Simulation summary

Calculations on MnPtS2 (R-3m) with DFT (PBEsol) yield a density of states within about 0.2 eV of the Fermi level of 0.420 states/eV per atom, a mean Fermi velocity of 4.175 10⁵ m/s, a spin polarisation near the Fermi level of 37.50 %, a largest spin moment on one atom of 1.860 μB and an orbital moment of the most magnetic element of 0.017 μB. With r2SCAN meta-GGA, we obtain for PtTe (P6₃/mmc, hexagonal) (using the MgTe cell parameters) a density of states within about 0.2 eV of the Fermi level of 0.661 states/eV per atom and a mean Fermi velocity of 5.223 10⁵ m/s. With r2SCAN meta-GGA, we obtain for GaBN₂ (P4̄m2, tetragonal) a mean electron effective mass of 0.46 m_e. Calculations on Zn₂YO₆ (P3̄1m, trigonal) with TASK yield a reflectance at 589 nm of 57.93 %, a refractive index at 589 nm of 1.381, an extinction coefficient at 589 nm of 2.731, a refractive index at 193 nm of 1.245 and an extinction coefficient at 193 nm of 0.131. With HSE06 hybrid DFT, we obtain for PtSnO₄ (Cmmm, orthorhombic) a theoretical smallest direct gap of 1.486 eV. With SevenNet-0+D3(BJ) (machine-learned potential), we obtain for C2F6Hg2O6S2 (P-1) (at 3 GPa) (remark: without LO-TO splitting) a highest zone-center phonon frequency of 1167 cm-1. Calculations on Ag₂Sc₃Si₄ (C2/m, monoclinic) with SevenNet-l3i5 (machine-learned potential) yield a bulk modulus of 92 GPa. With DD-r2SCANH, we obtain for Al₄PBiSb₂ (I4̄2m, tetragonal) a theoretical smallest direct gap of 1.297 eV. With r2SCAN meta-GGA, we obtain for Cd₃Ru₂Y (P6/mmm, hexagonal) (at a pressure of 5 GPa) a change in volume of -3.914 %. Calculations on Bi₂PbO₆ (P3̄1m, trigonal) with rSCAN yield a hole mass (harmonic mean over directions) of 0.634 m_e. With SOGGA, we obtain for Sr2MnNbO6 (Fm-3m) (started as I4/mmm) (remark: doubtful) a formation energy of -2.7 eV/atom. With PET-OMat-S (machine-learned potential), we obtain for CuCPS (R3m, rhombohedral) (ordered R3m structure with 55% unlike-atom pairs) (remark: doubtful: it relaxed to a cell whose proportions differ from the given one's by over 8%) a formation energy of 0.4 eV/atom. With r2SCAN meta-GGA, we obtain for AlGa₂Fe₅ (I4/mmm, tetragonal) (ferromagnetic order) (remark: doubtful: it relaxed to a cell whose proportions differ from the given one's by over 8%) a net magnetic moment of 1.5 μB/atom. Calculations on TaFeLaBaO₆ (I4̄, tetragonal) with M06-SX (remark: doubtful: the run may have ended in a false, metastable or unconverged electronic or spin state) yield a largest spin moment on one atom of 3.738 μB. With DFT (PBEsol), we obtain for Ir₃SmB (Pm3̄m, cubic) (+0.75% equibiaxial strain in (001)) a density of 16.27 g/cm³, a mean distance to the nearest neighbour of 2.282 Å, a shortest distance from B to its first shell of neighbours of 2.095 Å, a longest distance from B to its first shell of neighbours of 2.120 Å and a strain normal to the (001) plane of -0.462 %. Calculations on SnWTi₂ (Cmcm, orthorhombic) (+1.5% [010]/[001] shear strain) with PET-OMat-S (machine-learned potential) yield an energy relative to the unstrained cell of 0.662 meV/atom and a shear stress of 0.814 GPa. Calculations on B8 BaO with r2SCAN meta-GGA yield a volume of 21 Å³/atom. With MN15-L, we obtain for 2H-CuYO₂ (P6₃/mmc, hexagonal) (-4.5% equibiaxial strain in (0001)) a median energy of the optical transitions of 6.845 eV. With HSE06 hybrid DFT, we obtain for Sn₃In₂S₃Te₃ (R3m, rhombohedral) a density of states within about 0.4 eV of the Fermi level of 0.210 states/eV per atom. With MACE-MPA-0 (machine-learned potential), we obtain for rock-salt HgO (Fm-3m) a volume of 15 Å³/atom. In the lab, HgO (Imm2) shows a volume of 16.13 Å³/atom (diffraction). With LC-ωPBE, we obtain for AgC₄N₃ (Ima2, orthorhombic) (-0.8% equibiaxial strain in (010)) a theoretical band gap of 9.9 eV. With DD-r2SCANH, we obtain for C₁₀H₃₄N₄Rb₂O₂₂P₄ (P1̄, triclinic) a theoretical band gap of 7.7 eV. With optB86b-vdW+U, we obtain for SbOBr (P4/nmm, tetragonal) a theoretical band gap of 1.5 eV. With AM05, we obtain for AlKTe₂ (Cccm, orthorhombic) a hole mass (harmonic mean over directions) of 1.061 m_e. With r2SCAN meta-GGA, we obtain for Ni₂Co₃Fe₂ (R3m, rhombohedral) a density of 8.722 g/cm³, a mean distance to the nearest neighbour of 2.480 Å, a lattice constant a of 2.482 Å, a lattice constant c of 43.45 Å and a mean distance from the Fe site to its 12 nearest neighbours of 2.513 Å. Calculations on Pb5SSe4 (C2/m) (-1% biaxial strain in the (001) plane) with PET-MAD-S 1.6 (machine-learned potential) yield a volume of 29 Å³/atom. With MACE-MPA-0 (machine-learned potential), we obtain for ScGaCu₂S₄ (I4̄, tetragonal) an elastic constant C44 of 26.30 GPa, a Poisson's ratio (Hill average) of 0.369, a longitudinal speed of sound in a polycrystal of 4.988 km/s, a transverse speed of sound in a polycrystal of 2.270 km/s and an elastic Debye temperature of 279.2 K. With HISS, we obtain for CoNi₇ (R3̄m, rhombohedral) (remark: doubtful: the cell isn't fully relaxed) a volume of 12 Å³/atom. Calculations on InCo₂MnN (P4/mmm, tetragonal) with MACE-MPA-0 (machine-learned potential) yield an elastic constant C44 of 81.03 GPa, a Poisson's ratio (Hill average) of 0.292, a longitudinal speed of sound in a polycrystal of 5.795 km/s, a transverse speed of sound in a polycrystal of 3.143 km/s and an elastic Debye temperature of 459.7 K. With DFT-LDA, we obtain for TiZrVS6 (P3m1) a net magnetic moment of 0.1 μB/atom. With HSE06 hybrid DFT, we obtain for ZnRuCa₂O₆ (I4/m, tetragonal) a net magnetic moment of 0.2 μB/atom. Calculations on β-PbCsBr₃ (-1% [001] uniaxial strain) with PET-MAD-S 1.6 (machine-learned potential) yield an energy relative to the unstrained cell of 0.565 meV/atom and a uniaxial stress, positive in tension of -0.432 GPa.